First-principles data

Formula	Space group	System	experiment	Method	Remark	Result
AlAgCu2	P-3m1	-	-	WC	-	mean Fermi velocity 8.150 10⁵ m/s
MgAgAs-type NiErSb	-	-	-	PBEsol	-	mean Fermi velocity 0.944 10⁵ m/s; largest spin moment on one atom 2.629 μB
GaC	P63/mmc	-	-	LAK	doubtful	mean Fermi velocity 7.456 10⁵ m/s
CuNi	Cmmm, no. 65	at 6 GPa	-	WC	-	mean Fermi velocity 3.323 10⁵ m/s
L12 Ni3Pt	Pm-3m	-	-	LDA	doubtful	mean Fermi velocity 2.366 10⁵ m/s
NaHg3	Pm-3m	-	-	LDA (VWN)	doubtful	mean Fermi velocity 9.727 10⁵ m/s
NaTl-type InLi	-	-	-	PBEsol	-	mean Fermi velocity 6.219 10⁵ m/s
Ni2NH	P-4m2, no. 115	at 16 GPa	-	PBE	-	mean Fermi velocity 1.830 10⁵ m/s
Bi	Pmma	started as P2/m	-	PBE	-	mean Fermi velocity 15.77 10⁵ m/s
ZnHg3	I4/mmm, no. 139	-	-	PBE+D4	doubtful	mean Fermi velocity 11.89 10⁵ m/s
SnSiSb2	P4/mmm, no. 123	-	-	rev-vdW-DF2	doubtful	mean Fermi velocity 9.789 10⁵ m/s
BiSnBr	P3m1, no. 156	-	-	r2SCAN	-	mean Fermi velocity 3.530 10⁵ m/s
CsCl-type FeCo	-	-	-	RPBE	doubtful	mean Fermi velocity 4.509 10⁵ m/s
B2 ScAl	Pm-3m	on the lattice of ScPt	-	rev-vdW-DF2	doubtful	mean Fermi velocity 4.543 10⁵ m/s
InAg3	Cmmm, no. 65	-	-	r2SCAN	doubtful	mean Fermi velocity 10.91 10⁵ m/s
AuAsO2	P4mm	-	-	PBE	-	mean Fermi velocity 2.915 10⁵ m/s
NbAlN2	P-3m1	-	-	LDA	doubtful	mean Fermi velocity 4.521 10⁵ m/s
AlAgCd2	F-43m, no. 216	-	-	SCAN	doubtful	mean Fermi velocity 12.91 10⁵ m/s
AlCuNb2	Pmmm, no. 47	biaxially strained by +1% in the (001) plane	-	PBEsol	doubtful	mean Fermi velocity 3.553 10⁵ m/s
zirconium nitride (ZrN)	P63/mmc, no. 194	+1% strain along [0001], no Poisson relaxation	-	r2SCAN	doubtful	mean Fermi velocity 4.621 10⁵ m/s
hcp Co	P63/mmc	-0.8% biaxial strain in the (0001) plane	-	PBEsol	doubtful	mean Fermi velocity 3.546 10⁵ m/s
NbTaP2	Pmm2, no. 25	-	-	PBEsol	doubtful	mean Fermi velocity 3.309 10⁵ m/s
VTaC2	P-6m2, no. 187	-	-	MS2	doubtful	mean Fermi velocity 3.750 10⁵ m/s
hcp Ir	P63/mmc	+3% biaxial strain in the (11-20) plane	-	WC	doubtful	mean Fermi velocity 4.977 10⁵ m/s
FeNi3	Fm-3m, no. 225	-	FeNi3 (phase not stated): ordered moment 2.91 μB (for Fe)	r²SCAN+rVV10	-	mean Fermi velocity 2.427 10⁵ m/s; largest spin moment on one atom 3.148 μB
L12 Ni3Ge	-	-	C11 263 GPa (single crystal), C12 143 GPa (single crystal), C44 103 GPa (single crystal)	vdW-DF2	-	mean Fermi velocity 1.502 10⁵ m/s; shear modulus (Hill average) 67.78 GPa; Young's modulus (Hill average) 177.8 GPa; elastic constant C11 225.9 GPa; elastic constant C12 122.7 GPa; elastic constant C44 81.32 GPa
Ag	Fm-3m	-	shear modulus 28 GPa (single crystal), Young's modulus 78 GPa, C11 122 GPa (cubic, single crystal, 298 K, adiabatic), C12 89.7 GPa (fcc, single crystal, 298 K), C44 46.12 GPa (300 K, adiabatic)	PBEsol	-	mean Fermi velocity 14.12 10⁵ m/s; shear modulus (Hill average) 35.93 GPa; Young's modulus (Hill average) 97.99 GPa; elastic constant C11 145.2 GPa; elastic constant C12 106.9 GPa; elastic constant C44 54.70 GPa
IrLi	P-6m2, no. 187	-	-	r2SCAN	doubtful	mean Fermi velocity 3.992 10⁵ m/s
dhcp Al	P63/mmc	-	-	r²SCAN+D3(BJ)	doubtful	mean Fermi velocity 13.59 10⁵ m/s
tungsten phosphide (WP)	P63mc, no. 186	-	-	PBE	doubtful	mean Fermi velocity 4.379 10⁵ m/s
MgSiSb2	P4/mmm	-	-	PBEsol	doubtful	mean Fermi velocity 8.591 10⁵ m/s
HfTiN2	P-6m2	-2% biaxial strain in the (11-20) plane	-	PBE	doubtful	mean Fermi velocity 4.368 10⁵ m/s